{"compound": "tetragonal FeTe", "method": "PBE+D3(BJ)", "cell volume per atom [Å³/atom]": 20.4, "experiment": "FeTe (P63/mmc): volume = 17.67 Å³/atom (diffraction)"}
{"compound": "PbSn₂O₃", "space_group": "P2₁/m", "system": "two-dimensional crystal, 2 layers", "method": "rev-vdW-DF2", "cleavage energy [J m-2]": 0.42}
{"compound": "Sn₅SiC₆", "space_group": "P31m", "method": "PBE+D3", "remark": "doubtful: it includes the strain energy of another functional's geometry", "energy relative to the composition-weighted average of SiC and SnC in their P63mc forms [meV per atom]": 26.12}
{"compound": "quartz-type GeO₂", "system": "neutral oxygen vacancy (VO), 27-atom cell", "method": "DFT (PBE)", "mean radial shift ⟨Δr⟩ of the defect's first neighbours (negative if inward) [Å]": -0.277, "largest host-atom relaxation distance [Å]": 0.359}
{"compound": "CoCu", "space_group": "C2/m", "method": "MEAM (force field)", "softest optical mode frequency at q = 0 (negative if unstable) [cm^-1]": 108.1}
{"compound": "Al3P2As", "space_group": "P3m1", "system": "neutral As-on-Al antisite (next to 1 As and 3 P), under -1.2% of biaxial strain in the (0001) plane ({111} on the underlying cubic axes), 24-atom cell", "method": "DFT (PBE)", "theoretical energy gap between occupied and unoccupied states [eV]": 0.000}
{"compound": "InGaO₃", "system": "thin (100)-oriented layer, about 13 Å thick (on the ordered crystal's own axes)", "method": "DFT (PBE)", "electron affinity (EA) [eV]": 4.79}
{"compound": "W₂MoS₈O", "space_group": "Cmmm", "method": "DFT (PBEsol)", "formation enthalpy [eV/atom]": -0.11}
{"compound": "GaSb-I", "system": "(110) facet, 11.0 Å film", "method": "HSE06 hybrid DFT", "theoretical E_g^dir [eV]": 1.240, "experiment": "bulk GaSb (sphalerite, F-43m): band gap = 0.72 eV (at Γ)"}
{"compound": "Bi₂O₂Te", "space_group": "I4/mmm", "system": "(101) facet, 3.8 Å film", "method": "DFT (PBEsol)", "electron affinity (EA) [eV]": 3.69}
{"compound": "melilite-type La₂Si₃N₄O₃", "method": "DFT (PBEsol)", "cell volume per atom [Å³/atom]": 12.8}
{"compound": "BaSrCu₄O₄", "space_group": "I-4m2", "method": "rSCAN", "remark": "doubtful: it includes the strain energy of another functional's geometry", "energy relative to the composition-weighted average of SrCu₂O₂ and BaCu₂O₂ in their I41/amd forms [meV per atom]": 10.74}
{"compound": "ScZnAlO₄", "space_group": "Imma", "method": "SevenNet-l3i5 (machine-learned potential)", "Hill-averaged shear modulus G_H [GPa]": 78.60, "VRH Young's modulus [GPa]": 203.3}
{"compound": "Hf₂Zr₂SnS₁₀", "space_group": "P-3m1", "system": "neutral lithium at an interstitial site (Liᵢ), 45-atom cell", "method": "DFT-LDA", "theoretical energy gap between occupied and unoccupied states [eV]": 0.000}
{"compound": "Na₂Be₂O₃", "space_group": "P2₁/c", "system": "(001) facet, 7.4 Å film", "method": "HSE06@PBE", "VBM depth below vacuum [eV]": 5.96}
{"compound": "GaB₂N₂As", "space_group": "Cm", "method": "DFT-LDA", "theoretical energy gap between occupied and unoccupied states [eV]": 0.147}
{"compound": "InMn₂AlGe₂", "space_group": "P4mm", "method": "DFT-LDA", "DOS within ~0.4 eV of E_F [states/eV per atom]": 0.644, "degree of spin polarisation around E_F [%]": -25.28, "largest local spin magnetic moment μ_spin [Bohr magnetons]": 1.900}
{"compound": "Ti2NiSn", "space_group": "Ama2", "system": "(100) surface, 4.6 Å film", "method": "PW91", "density of states at the Fermi level [states/eV per atom]": 1.468}
{"compound": "V₂B₃", "space_group": "Cmcm", "method": "DFT (PBE)", "DOS within ~0.4 eV of E_F [states/eV per atom]": 0.401}
{"compound": "CoNi2Si6", "space_group": "Immm", "system": "(100) surface, 3.8 Å film", "method": "PW91", "work function [eV]": 4.47}
{"compound": "In₃Al₂P₃As₂", "space_group": "Cm", "system": "neutral indium vacancy (VIn) (site 1 of 3), 30-atom cell", "method": "PBE+D3(BJ)", "theoretical max. energy gap near E_F [eV]": 0.550, "theoretical energy gap between occupied and unoccupied states [eV]": 0.000}
{"compound": "Ru₄Co₃", "space_group": "R-3m", "method": "DFT (PBEsol)", "magnetic moment [μB per atom]": 0.35}
{"compound": "AgCuBr₂", "space_group": "R3m", "system": "(11-20) facet, 8.4 Å film", "method": "HSEsol", "theoretical E_g^dir [eV]": 2.401}
{"compound": "Ga₂Al₃As₂Sb₃", "space_group": "Cm", "method": "DFT (PBE)", "directionally averaged hole effective mass (harmonic mean) [m_0]": 0.278, "Hill-averaged shear modulus G_H [GPa]": 32.29, "VRH Young's modulus [GPa]": 80.46}